Simulation summary

[r2SCAN] LiAuReCl₆ (R3, no. 146): computed E_g = 1.64 eV
[HSE06] La2ScTaO7 (Cmmm), on the lattice of La2LuTaO7: computed E_g = 4.24 eV
[r2SCAN] HfZr₂TiSi₄ (Pmm2, no. 25), at 9 GPa: computed E_g = 0.00 eV
[HSE06] PbSnSe₂ (R3̄m, no. 166): computed E_g = 0.35 eV
[HSE06] BiPTa₂O₄S₄, 2D sheet: computed E_g = 3.26 eV
[rev-vdW-DF2] Pb₂SSe (P4mm, no. 99): computed E_g = 0.29 eV [lab value: PbS0.5Se0.5 (alloy, Fm-3m): band gap 0.33 eV (300 K)]
[LAK] CuO (P4₂/mmc, no. 131): computed E_g = 0.00 eV
[PBE+U] BaSrTi₂O₆ (P4/mmm, no. 123), at 12 GPa: computed E_g = 2.24 eV [lab value: BaSrTi2O6 (alloy, Pm-3m): band gap 3.46 eV (film, optical absorption edge)]